Q: What does PBE give for Ag3In (space group Pm-3m) (in the Mg3In lattice)?
A: The wavenumber of the lowest-lying optical phonon at the Brillouin zone centre (negative if imaginary) is 36.47 1/cm.

Task: estimate the BLYP result for Ag2GaFeTe4 (space group I-4) (in the Ag2GaAlTe4 lattice).
Answer: theoretical bandgap energy 0.00 eV

Q: What does PBE+D3(BJ) give for ScVAs3I3 (space group Pm) (-1.2% equibiaxial strain in (001))?
A: The atomic volume is 27.3 Å³/atom.

Task: estimate the r2SCAN result for ordered CdS0.25Se0.25Te0.5 (space group P3m1).
Answer: unit-cell parameter a 4.447 Å, lattice constant c 14.51 Å, density ρ 5.450 g/cm3, mean nearest-neighbour (NN) spacing 2.679 Å, min. Se–1NN distance 2.658 Å and maximum first-shell Se–neighbour separation r_max 2.691 Å

Task: estimate the LDA result for AuCuPtSn (space group F-43m).
Answer: density of states within about 0.2 eV of the Fermi energy 0.439 states/eV per atom and avg. Fermi velocity vF 8.127 10⁵ m/s

Q: What does GFN1-xTB (tight binding) give for B2NP (space group Amm2) (under an applied pressure of 1 GPa)?
A: The electron effective mass is 0.57 m0.

Q: What does MEAM (force field) give for MnFeNi6 (space group P4/mmm) (+1.6% biaxial strain in the (001) plane, other dimensions held)?
A: The strain energy Es is 6.858 meV atom⁻¹ and the average in-plane stress (σxx + σyy)/2 (tensile > 0) is 5.856 GPa.

Q: What does optB88-vdW give for Co3Ge2 (space group P-6m2) (-1.5% axial strain in the [0001] direction)?
A: The density of states within about 0.2 eV of the Fermi energy is 0.840 states/eV per atom, the spin polarisation near the Fermi level is -22.70 % and the largest local spin magnetic moment μ_spin is 0.765 Bohr magnetons.

Task: estimate the PBE+D3(BJ) result for TeCrO6 (space group Pm).
Answer: enthalpy of formation -1.06 eV/atom

Task: estimate the LAK result for zinc blende BN.
Answer: atomic volume 6.0 Å³/atom
In the lab, it shows a volume of 5.91 Å³/atom (diffraction).

Task: estimate the PBE+D3(BJ) result for W2TiReS8 (space group P3m1) (+1% axial strain in the [11-20] direction).
Answer: atomic volume 17.6 Å³/atom

Task: estimate the PBE+D3(BJ) result for tetragonal SnO (+3% equibiaxial strain in (001)) (remark: without LO-TO splitting).
Answer: highest Γ-point phonon frequency 399 1/cm

Task: estimate the PET-MAD-S 1.6 (machine-learned potential) result for In3P2Sb (space group C222_1).
Answer: polycrystalline P-wave velocity 4.240 km s⁻¹, speed of sound (shear waves, polycrystal) 2.290 km s⁻¹ and Debye temperature (elastic) 249.2 K

Task: estimate the rev-vdW-DF2 result for PbBr2 (space group Pnma).
Answer: atomic volume 36.4 Å³/atom

Task: estimate the PBE+U result for LaY3Mn4O12 (space group P-42m).
Answer: total magnetic moment per atom 0.80 μ_B/atom

Task: estimate the PBE+D3(BJ) result for Cu2GaBS4 (space group I-4) (remark: doubtful).
Answer: electron effective mass 0.25 m0

Task: estimate the PBEsol result for a nanosheet of ordered W0.5Mo0.5S2 (under an in-plane biaxial strain of +1%).
Answer: ionization potential (IP) 5.88 eV

Task: estimate the PBE result for SnSi2 (space group P-3m1) (in the GeSi2 lattice).
Answer: bulk modulus B0 121 GPa

Task: estimate the PBEsol result for NaBBr4 (space group Cmcm).
Answer: hole effective mass (harmonic mean over directions) 2.173 m0

Q: What does PBEsol give for PbCl2 (space group Fm-3m)?
A: The theoretical bandgap energy is 3.25 eV.
In experiments on PbCl2 (orthorhombic, Pnma), the band gap is 4.86 eV (5 K, from n=1 and n=2 excitons, assumed hydrogenic, exciton series).

Task: estimate the PET-MAD-S 1.6 (machine-learned potential) result for WNbSe2Te2 (space group P3m1) (remark: doubtful: it includes the strain energy of another functional's geometry).
Answer: enthalpy of formation -0.53 eV/atom

Task: estimate the PBEsol result for Mg2Sb (space group I4/mmm).
Answer: enthalpy of formation -0.29 eV/atom

Task: estimate the GW (G0W0@PBEsol) result for FeAsI (space group Pmn2_1).
Answer: theoretical bandgap energy 0.54 eV

Q: What does HSEsol give for Li2SnWS6 (space group R3)?
A: The theoretical smallest direct gap is 1.199 eV.